First-principles data

Calculations on Mg3S2Se in R3m with mTASK yield a calculated direct band gap of 6.030 eV.
Calculations on rhombohedral molybdenum dioxide (MoO₂) in R3m with DFT (LDA) yield an average volume per atom of 11 Å³ per atom. As measured, MoO2 (P21/c) has a volume of 10.96 Å³/atom (diffraction).
Calculations on trigonal PbAg₂Se₂ in P3̄m1 with vdW-DF-C09 yield a minimum optical phonon frequency ω_min at the Γ point (imaginary modes negative) of 59.68 cm⁻¹.
Calculations on Ba2CdBiAs in Cmc21 with hybrid DFT (HSE06) yield a CBM effective mass of 0.11 m_0.
Calculations on CdI2-type silicon disulfide (+1% uniaxial deformation along [112̄0], cell otherwise fixed) with HSE06+D3 yield a calculated direct band gap of 2.888 eV, a strain energy of 1.162 meV/atom and a σ_uniaxial (tensile > 0) of 2.069 GPa.
Calculations on AgAuS2 in C2/m (+2% uniaxial strain along [100]) with rVV10 (remark: without LO-TO splitting) yield a highest optical phonon frequency at Γ of 304 cm⁻¹.
With DFT (r2SCAN), we obtain for orthorhombic V₃Al₄ in Immm a density of states within about 0.2 eV of the Fermi energy of 0.744 states/eV per atom.
With DFT (PBEsol), we obtain for rhombohedral ordered Ga₀.₂Al₀.₈N in R3m (external pressure of 8 GPa) an average volume per atom of 10 Å³ per atom.
Calculations on triclinic Hg₂ZnCd₃Se₆ in P1 with PET-OMat-S (machine-learned potential) yield a bulk modulus B of 45 GPa.
Calculations on hexagonal boron nitride with hybrid DFT (HSE06) yield a calculated energy band gap of 5.5 eV. In experiments on it, the band gap is 5.8 eV (hexagonal, direct).
Calculations on rhombohedral ScZn₃GaO₆ in R3m with PET-MAD-S 1.6+D3(BJ) (machine-learned potential) yield a bulk modulus B of 170 GPa.
Calculations on cubic NaYRuH₆ in F4̄3m with DFT (r2SCAN) yield a crystallographic density Dx of 4.253 g/cc, a mean nearest-neighbour (NN) spacing of 1.869 Å, a cell length a of 6.994 Å and an average distance from the Na site to its 12 nearest neighbors of 2.473 Å.
With DFT (PBEsol), we obtain for hexagonal BaZn₂ in P6/mmm a ρ(300 K) of 33 μΩ-cm.
Calculations on C49 titanium disilicide in Cmcm with DFT (PBEsol) yield a ρ(300 K) of 16 μΩ-cm. Experiment gives it a resistivity of 60 μΩ cm (C49).
Calculations on BaIr2Cu in R3m (-3.6% biaxial strain in the (0001) plane) with PET-OMat-S (machine-learned potential) yield an average volume per atom of 22 Å³ per atom.
Calculations on monoclinic Sr₂InBiO₆ in C2/m with DD-PBE0+SOC yield a calculated direct band gap of 2.404 eV.
Calculations on Cs5RbAu2Br4 in C2 with DFT (PBEsol) yield an E_f of -1.3 eV/atom.
Calculations on orthorhombic B₂NP in Pmn2₁ (under +3.6% shear between [100] and [010]) with GFN1-xTB (tight binding) yield a strain energy of 6.700 meV/atom and a shear stress component of 6.758 GPa.
With vdW-DF-cx, we obtain for rhombohedral Na₂Li₂BaP₂ in R3̄m a directionally averaged hole effective mass (harmonic mean) of 0.467 m_0.
With MACE-MPA-0 (machine-learned potential), we obtain for orthorhombic TaV₂Si₆ in C222 (remark: without LO-TO splitting) a highest optical phonon frequency at Γ of 409 cm⁻¹.
Calculations on CaMgSe2 in P4/mmm with DFT (LDA) yield an E_f of -1.7 eV/atom.
With vdW-DF3-opt1, we obtain for tetragonal Be₂Mg₂SeTe₃ in P4̄m2 an E_f of -0.7 eV/atom.
With DFT (r2SCAN), we obtain for InAlBSb3 in Pmn21 (remark: without LO-TO splitting) a highest optical phonon frequency at Γ of 526 cm⁻¹.
With rVV10, we obtain for HfTiTe4 in P2/m (at 4.5 GPa) (remark: without LO-TO splitting) a highest optical phonon frequency at Γ of 252 cm⁻¹.
With DFT (PBEsol), we obtain for tetragonal SrAuSn in P4/nmm (lattice parameters set to SrRhSn values) a phonon-limited basal-plane resistivity at 300 K of 76.83 μΩ-cm, a c-axis electron-phonon resistivity at 300 K of 158.3 μΩ-cm, an e-ph coupling constant of 0.902 and an electron MFP at 300 K of 2.563 nm.
With MACE-MPA-0 (machine-learned potential), we obtain for Mg2ScCu in F-43m an aggregate compressional wave velocity VP of 5.317 km s⁻¹, a shear sound speed (polycrystalline) of 2.981 km s⁻¹ and a Debye temperature from elastic constants of 370.3 K.
Calculations on triclinic Cu₂InGaTe₂Se₂ in P1 with r2SCAN+D4 yield an average volume per atom of 26 Å³ per atom.
Calculations on cubic MgCu₂Ga in Fm3̄m with mBEEF yield a calculated energy band gap of 0.0 eV.
Calculations on tetragonal Sc₂PN in P4/mmm (external pressure of 1.5 GPa) with DFT (r2SCAN) yield a volume change of -1.117 %.
With DFT (PBEsol), we obtain for monoclinic Ni₃Sn₄ in C2/m (external pressure of 20 GPa) a minimum optical phonon frequency ω_min at the Γ point (imaginary modes negative) of 113.1 cm⁻¹.
Calculations on monoclinic CsAgAlF₆ in C2 with DFT (PBEsol) (remark: without LO-TO splitting) yield a highest optical phonon frequency at Γ of 601 cm⁻¹.
With hybrid DFT (HSE06), we obtain for Zr4CuGaC2 in P-6m2 (remark: doubtful: it includes the strain energy of another functional's geometry) an E_f of -0.7 eV/atom.